Experiment gives C3H20Cl2N2O5Pt (P-1) at ambient pressure a volume of 9.32 Å³/atom (150 K, diffraction). According to DFT-LDA, C3H20Cl2N2O5Pt [P-1] (at 1.5 GPa) has a cell volume per atom of 7.4 Å³ per atom.
According to DFT (PBEsol), RuTa₃ [Pm3̄n] has a cell volume per atom of 16.7 Å³ per atom.
At the rev-vdW-DF2 level, Se₃Si [P2₁/m] shows a cell volume per atom of 24.1 Å³ per atom.
According to r2SCAN-L, AgCu₂H₄Rb [F4̄3m] has a cell volume per atom of 13.1 Å³ per atom.
At the HSE06 hybrid DFT level, Co₅NbPtTi [Pmm2] shows a cell volume per atom of 11.9 Å³ per atom.
At the GFN1-xTB (tight binding) level, In4PAs3 [Amm2] shows a cell volume per atom of 27.7 Å³ per atom.
At the SCAN+rVV10 level, AlIn₃N₃Sb [P3m1] shows a cell volume per atom of 18.1 Å³ per atom.
According to DFT (PBEsol), Bi4SnTe4 [C2/m] has a cell volume per atom of 33.9 Å³ per atom.
According to DFT (PBEsol), Ca₃Ga₄Si₂ [C2/m] has a cell volume per atom of 21.3 Å³ per atom.
According to MACE-MPA-0 (machine-learned potential), Re₃S₄Te₄Ti [R3m] has a cell volume per atom of 22.3 Å³ per atom.
According to r2SCAN meta-GGA, Nb₃V [Cmcm] has a cell volume per atom of 16.9 Å³ per atom.
When unstrained C7H8N4S (P21) is measured, the volume is 10.49 Å³/atom (296 K, diffraction). According to rVV10, C7H8N4S [P21] (-3% biaxial strain in the (001) plane) has a cell volume per atom of 9.6 Å³ per atom.